DFT results

Formula & Symmetry & Case & Method & Remark & Result & experiment \\
\hline
Hg1 Se1 Sn1 Te1 & R3m & - & LDA & doubtful & density of states within about 0.2 eV of the Fermi level 0.182 states/eV per atom & - \\
magnesium tin nitride MgSnN$_{2}$ & P3m1 & - & MACE-MPA-0+D3(BJ) (machine-learned potential) & - & volume 14.1 Å³/atom & - \\
C6 Si3 Ta1 V2 & P3m1 & - & PET-MAD-S 1.6 (machine-learned potential) & - & volume 11.3 Å³/atom & - \\
Ga4Al3PAs6 & R3m & at 1.5 GPa & PBEsol & - & lattice constant a 3.963 Å; lattice constant c 67.91 Å; density 4.533 g/cm³; mean distance to the nearest neighbour 2.418 Å & - \\
magnesium copper oxide Mg$_{3}$CuO$_{4}$ & Pm-3m & +1% (001) biaxial strain & PBEsol & - & volume 9.4 Å³/atom & - \\
strontium hafnium titanium oxide Sr$_{3}$HfTiO$_{7}$ & I4mm & -2% (110) biaxial strain & r2SCAN & - & computed band gap 2.30 eV & - \\
MgHgBr4 & P-4m2 & - & PBE+D3(BJ) & doubtful & lattice constant a 4.096 Å; lattice constant c 11.52 Å & - \\
Al1 As2 Ga2 P1 & Imm2 & - & GFN1-xTB (tight binding) & - & lowest optical phonon at the zone centre (negative if imaginary) 63.60 cm⁻¹ & - \\
tin lead silicide SnPbSi$_{6}$ & R3m & - & PBEsol & - & energy of formation 0.21 eV/atom & - \\
cubic HfO$_{2}$ & - & - & MS2 & - & volume 10.7 Å³/atom & volume = 11.15 Å³/atom (diffraction) \\
zinc-blende SiGe & F-43m & +2.4% biaxial (110) strain at constant perpendicular cell length & LDA & without LO-TO splitting & top optical phonon 402 cm-1 & Si0.5Ge0.5 (diamond-type random alloy, Fd-3m): highest zone-centre phonon = 490 cm⁻¹ (film, 300 K, Raman scattering) \\
Pd-Co compound PdCo$_{5}$ & P-6m2 & -1.2% (11-20) biaxial strain & MEAM (force field) & - & volume 11.7 Å³/atom & - \\
vanadium niobium carbide VNbC$_{2}$ & P-6m2 & -1% (0001) biaxial strain & PBE & - & density of states within about 0.2 eV of the Fermi level 0.557 states/eV per atom; mean Fermi velocity 3.778 10⁵ m/s; energy relative to the unstrained cell 3.128 meV/atom; mean in-plane stress, positive in tension -4.636 GPa & - \\
Ag1 H8 Li2 N4 Na1 & C2 & +2.4% uniaxial strain parallel to [001] & PBEsol & - & computed smallest direct gap 2.763 eV & - \\
Cd2Zn3O5 & Immm & at 4 GPa & PBE & - & lattice constant a 3.104 Å; lattice constant b 4.193 Å; lattice constant c 18.18 Å; density 7.030 g/cm³; mean distance to the nearest neighbour 2.074 Å; mean distance from the Cd site to its 8 nearest neighbours 2.543 Å & - \\
MoSi2-type Hf$_{2}$Cu & I4/mmm & - & PET-MAD-S 1.6 (machine-learned potential) & - & volume 18.4 Å³/atom & volume = 18.64 Å³/atom (diffraction) \\
MgZn2-type ScFe$_{2}$ & - & +2% biaxial (0001) strain at constant perpendicular cell length & LDA & - & computed band gap 0.00 eV & - \\
yttrium scandium indium nitride Y$_{2}$ScInN$_{4}$ & C2/m & - & PET-MAD-S 1.6+D3(BJ) (machine-learned potential) & - & bulk modulus 174 GPa & - \\
yttrium scandium indium nitride YScIn$_{2}$N$_{4}$ & Cm & - & PBEsol & - & computed band gap 1.12 eV & - \\
WMoS2Se2 & P3m1 & -1.2% biaxial strain in the (0001) plane & PBE+D3(BJ) & - & computed band gap 0.27 eV & WMoS2Se2 (alloy, P63/mmc): optical gap = 1.74 eV (nanostructure, UV-Vis absorbance) \\
cesium sulfide Cs$_{2}$S$_{3}$ & Cmc2$_{1}$ & lattice parameters set to Cs$_{2}$Se$_{3}$ values & PBE & - & mean electron mass 0.78 m_e & - \\
Ba1 Ga1 In2 Na1 P4 & P-42m & -1.5% uniaxial strain parallel to [001] & PET-MAD-S 1.6 (machine-learned potential) & - & volume 27.6 Å³/atom & - \\
stishovite (SiO2) & P42/mnm & - & AM05 & - & computed smallest direct gap 5.420 eV & optical gap = 8.75 eV (single crystal, 290 K, optical absorption threshold) \\
magnesium zirconium chloride MgZrCl$_{3}$ & Cmcm & - & PBE & doubtful: a missing or small moment may come from starting with too little spin, or none & lattice constant a 4.905 Å; lattice constant b 13.49 Å; lattice constant c 6.397 Å; density 3.482 g/cm³; mean distance to the nearest neighbour 2.575 Å & - \\